First-principles data

Within GGA-PBEsol, La4N2O3 (space group C2/m) is found to have a volume per atom of 19 Å^3/atom.

Within vdW-DF3-opt1, TaWZr8 (space group P-1, triclinic) is found to have a volume per atom of 21 Å^3/atom.

Within LDA, Cu2Ir2Pt (space group C2/m, monoclinic) is found to have a volume per atom of 13 Å^3/atom.

Within r²SCAN, Pt2Ru (space group I4/mmm, tetragonal) is found to have a volume per atom of 15 Å^3/atom.

MgCu2SnTe4 (space group I-42m) was studied in HSE06, where its volume per atom equals 30 Å^3/atom.

Within HSE06, Cu2ScY (space group P4/mmm, tetragonal) is found to have a volume per atom of 19 Å^3/atom.

Mg2PbS2Se2Sn (space group Cm, monoclinic) was studied in GGA-PBEsol, where its volume per atom equals 23 Å^3/atom.

Experiment gives unstrained As2BaCu4 (R-3m) a volume of 18.09 Å³/atom (diffraction). As2BaCu4 (space group Cmmm, orthorhombic) (+1.2% biaxial strain in the (100) plane) was studied in PET-OMAD-S (machine-learned potential), where its volume per atom equals 18 Å^3/atom.

Si6TiVZr (space group Cm, monoclinic) was studied in PET-OMAD-S (machine-learned potential) (remark: doubtful: it relaxed to a cell whose proportions differ from the given one's by over 8%), where its volume per atom equals 14 Å^3/atom.

Within HSE06, AlAsGaIn2Sb3 (space group P1, triclinic) (-2% biaxial strain in the (001) plane) is found to have a volume per atom of 30 Å^3/atom.

Within r²SCAN, Y3Au3Ag3AlGa2 (space group Imm2) is found to have a volume per atom of 20 Å^3/atom.

Within r²SCAN, Fr2Te2Zn (space group Ibam, orthorhombic) is found to have a volume per atom of 45 Å^3/atom.

Ba3In2As3P (space group C2) (at 1 GPa) was studied in r²SCAN, where its volume per atom equals 31 Å^3/atom.

Within GGA-PBEsol, CrNb5 (space group Cmmm, orthorhombic) (at 20 GPa) is found to have a volume per atom of 15 Å^3/atom.

ordered Mg0.5Zn0.5O (space group R3m, rhombohedral) (at 5 GPa) was studied in PET-MAD-S 1.6+D3(BJ) (machine-learned potential), where its volume per atom equals 11 Å^3/atom.

Within r2SCAN+rVV10, CdCu2S2Se2Sn (space group C2, monoclinic) (+1.5% biaxial strain in the (001) plane) is found to have a volume per atom of 23 Å^3/atom.